We ran HSE06 on KLaCrO3 [C2] and found that its net spin moment is 0.00 μB/atom.
When RuCo3GeSi3 [R3] is calculated with PBEsol, the net spin moment is 0.11 μB/atom.
In the lab, Fe0.5Ni0.5 (alloy, Fm-3m) shows a saturation moment per atom of 1.69 μB (experimental value quoted from Swartzendruber et al.). When FeNi [Pm-3m] is calculated with PBE, the net spin moment is 1.76 μB/atom.
When EuCd [R-3m] is calculated with LDA, the net spin moment is 3.64 μB/atom.